Simulation summary

r2SCAN run on Hf4SnGe (space group P4/mcc) finished: nearest neighbours (Ge–Ge) = 2.73 Å, nearest neighbours (Sn–Sn) = 2.73 Å, nearest neighbours (Hf–Ge) = 2.82 Å
r2SCAN run on CaPdAg (space group Imma) finished: volume = 20.1 Å³/atom
r2SCAN run on Mg4NiCu (space group P4/mcc) (remark: metallic, and in good metals electrons carry most of the heat) finished: bulk over shear modulus = 2.07, longitudinal sound speed = 5.44 km/s, transverse sound speed = 2.95 km/s, mean sound speed = 3.29 km/s, Debye temperature = 379 K, minimum lattice thermal conductivity = 0.94 W/(m K)
r2SCAN run on Zr4CS (space group C2/m) finished: volume = 18.9 Å³/atom
r2SCAN run on HfTi5Sn3 (space group P63/mcm) finished: calculated band gap with spin-orbit coupling = 0.00 eV
r2SCAN run on Pd14SnSb (space group P4/mmm) finished: mean Bader charge (Pd) = -0.12 e, mean Bader charge (Sn) = 0.92 e, mean Bader charge (Sb) = 0.73 e
r2SCAN+rVV10 shifted to the HSE06 gap run on Tl3BiNp2S6 (space group C2/m) finished: refractive index at long wavelengths = 2.84, electronic permittivity = 8.07, refractive index at 589 nm = 3.23, birefringence at long wavelengths = 0.081, birefringence at 589 nm = 0.149, onset of direct absorption at 1 per μm = 1.86 eV
r2SCAN run on platinum diantimonide (space group Pnnm) finished: volume = 23.8 Å³/atom [measured: PtSb2 (Pa-3): volume 22.28 Å³/atom (diffraction)]
r2SCAN run on MgAg2Ga3 (space group Cmmm) finished: interband ε2 (0.5 eV) = 142, interband ε2 (0.75 eV) = 106, interband ε2 (1 eV) = 51, interband ε2 (1.25 eV) = 39, interband ε2 (1.5 eV) = 33, interband ε2 (2 eV) = 14
r2SCAN+U shifted to the HSE06 gap run on ZnMnFe4O8 (space group F-43m) finished: direct absorption at 589 nm = 0.29 per μm, efficiency of an ideal solar cell 0.5 μm thick by direct absorption = 14.1 %
r2SCAN+rVV10 run on RbK3S2 (space group Pmc21) finished: nearest neighbours (K–S) = 3.06 Å, nearest neighbours (Rb–S) = 3.33 Å
r2SCAN run on Mg2AlCr3S8 (space group R-3m) finished: electron effective mass = 1.40 m_e
r2SCAN run on Zr4GeSb (space group P4/mcc) finished: electrons per atom (filled shells, Sb 5s) = 1.5, band centre from the Fermi level (filled shells, Sb 5s) = -10.70 eV, electrons per atom (filled shells, Sb 5p) = 3.5, band centre from the Fermi level (filled shells, Sb 5p) = -4.19 eV
r2SCAN run on Mg2Ag4Sn (space group Immm) finished: electrons per atom (filled shells, Ag 4d) = 9.9, band centre from the Fermi level (filled shells, Ag 4d) = -5.04 eV, electrons per atom (filled shells, Sn 5s) = 1.7, band centre from the Fermi level (filled shells, Sn 5s) = -7.23 eV, electrons per atom (filled shells, Sn 5p) = 3.5, band centre from the Fermi level (filled shells, Sn 5p) = -2.68 eV
r2SCAN run on wurtz-kesterite Li2CoSnS4 finished: Curie Weiss temperature = -5.8 K
r2SCAN+rVV10 run on C12H12N2O4 (space group P-1) finished: mean Bader basin volume (C) = 9.3 Å³, mean Bader basin volume (H) = 4.8 Å³, mean Bader basin volume (O) = 17.1 Å³, mean Bader basin volume (N) = 13.9 Å³
r2SCAN run on CaPdAg4 (space group F-43m) finished: states at the Fermi level per eV per atom of its element (Ca 3d) = 0.23, states at the Fermi level per eV per atom of its element (Pd 4d) = 0.16, states at the Fermi level per eV per atom of its element (Ag 4d) = 0.033
r2SCAN run on Sn2B2O5 (space group P1) finished: hydrostatic bulk modulus = 47.5 GPa
r2SCAN run on TbNi2Sb2 (space group P4/nmm) finished: colour CIELAB (L*) = 77, colour CIELAB (a*) = -1, colour CIELAB (b*) = 4, colour CIELAB (C*) = 4
r2SCAN run on BaSrAl2Ge2 (space group P-3m1) finished: mean Bader basin volume (Ba) = 29.9 Å³, mean Bader basin volume (Sr) = 20.7 Å³, mean Bader basin volume (Al) = 16.3 Å³, mean Bader basin volume (Ge) = 39.3 Å³
r2SCAN run on Co3Sn2Se2 (space group R-3m) finished: electrons per atom (filled shells, Co 3d) = 8.0, band centre from the Fermi level (filled shells, Co 3d) = -1.69 eV, electrons per atom (filled shells, Sn 5s) = 1.6, band centre from the Fermi level (filled shells, Sn 5s) = -7.53 eV, electrons per atom (filled shells, Sn 5p) = 2.5, band centre from the Fermi level (filled shells, Sn 5p) = -3.71 eV
r2SCAN run on La3Pd4Ge2Si2 (space group Immm) finished: reflectance (450 nm) = 39 %, reflectance (550 nm) = 36 %, reflectance (633 nm) = 44 %, reflectance (650 nm) = 47 %
r2SCAN run on NiIn3Sn (space group C2/m) finished: nearest neighbours (Ni–In) = 2.59 Å, nearest neighbours (Ni–Sn) = 2.59 Å
r2SCAN run on Yb4Rh7Sb6 (space group Im-3m) finished: colour CIELAB (L*) = 77, colour CIELAB (a*) = -2, colour CIELAB (b*) = 4, colour CIELAB (C*) = 5